Computed values

monoclinic Zn2ZrO4 (C2/m) | PBEsol on HSE06 bands + spin-orbit coupling | electron mobility (directional average, 300 K): 130.2 cm2/V·s
AgAuSe2 (C2/m), on the lattice of AgAuS2 | PBEsol (remark: without LO-TO splitting) | top zone-centre optical mode: 233 cm^-1
trigonal Ga4AlBP6 (P3m1) | r²SCAN | hole effective mass (harmonic mean over directions): 0.256 m₀
cubic Ca2VO4 (Fd-3m) | LDA | DOS near EF (about ±0.4 eV): 0.451 states/eV per atom | spin polarization near EF: 92.94 % | largest local spin magnetic moment μ_spin: 0.973 μ_B
hexagonal ordered Si0.5Sn0.5 (P-6m2), biaxial ε∥ = +1.6%, (0001) plane | MACE-MPA-0 (machine-learned potential) | energy difference ΔE with respect to the unstrained lattice: 4.756 meV per atom | mean in-plane stress σ∥ (positive = tensile): 1.659 GPa
triclinic Cd3HgZn2Se6 (P1) | PBEsol | average electron effective mass: 0.04 m₀
rhombohedral CuSnTe2 (R-3m) | PBEsol | E_f: -0.12 eV/atom
trigonal SbGa3N2As2 (P3m1) | LDA | DOS near EF (about ±0.2 eV): 0.211 states/eV per atom
rhombohedral ordered Hg0.5Zn0.5Se (R3m) | PET-OMAD-S (machine-learned potential) | cell volume per atom: 25.4 Å³/atom
GaAl2P2As (Imm2) | r²SCAN | calculated lowest direct bandgap: 1.968 eV
cubic ScZrGa4 (F-43m) | LDA | DOS near EF (about ±0.2 eV): 0.422 states/eV per atom
spinel MgSc2Se4 (Fd-3m) | HSE06 | unit cell dimension a: 11.17 angstrom | density: 4.096 g/cm3 | mean nearest-neighbour distance: 2.610 angstrom [experimental value: a = 11.128 Å (powder X-ray diffraction)]
Y2RuCoZn (Imm2) | TM (remark: doubtful: it includes the strain energy of another functional's geometry) | E_f: -0.24 eV/atom
Ca2CdI6 (C2/m) | DD-RSH-CAM | calculated energy band gap: 4.42 eV
tetragonal CaMg2NBi (P4/mmm) | PET-OMAD-S (machine-learned potential) | lowest optical phonon frequency at Γ (imaginary shown as negative): 68.13 cm^-1
tetragonal TaW2Ru2 (I4/mmm) | MACE-MPA-0 (machine-learned potential) | isotropic shear modulus μ (Hill approximation): 46.17 GPa | Young's modulus (Voigt–Reuss–Hill average): 130.7 GPa | c11: 275.1 GPa | c12: 263.9 GPa | c13: 228.1 GPa | c33: 324.0 GPa
rhombohedral Hg2AlBiO6 (R3), at the lattice parameters of Cd2AlBiO6 | MACE-MPA-0 (machine-learned potential) (remark: without LO-TO splitting) | top zone-centre optical mode: 594 cm^-1
Al2Ga3P3Se3 (Pm) | PBEsol | incompressibility: 57 GPa
Mn4Al3Si (P4/mmm), +2.25% biaxial strain in the (001) plane | PBEsol | cell volume per atom: 12.1 Å³/atom
tetragonal AgCuZnSiSe4 (I-4), biaxial ε∥ = -1%, (100) plane | PBEsol | lowest optical phonon frequency at Γ (imaginary shown as negative): 42.32 cm^-1
rhombohedral Al4NP3 (R3m) | HSE06 (remark: without LO-TO splitting) | top zone-centre optical mode: 710 cm^-1
orthorhombic ordered Hg0.75Zn0.25Se0.25Te0.75 (Pmm2), +2.4% (001) biaxial strain, out-of-plane dimension fixed | GAM | energy difference ΔE with respect to the unstrained lattice: 6.959 meV per atom | mean in-plane stress σ∥ (positive = tensile): 1.374 GPa
Co2C (Pnnm) | r²SCAN | DOS near EF (about ±0.2 eV): 0.879 states/eV per atom
orthorhombic Ba2Cu (Amm2) | PET-OMat-S (machine-learned potential) | E_f: 0.06 eV/atom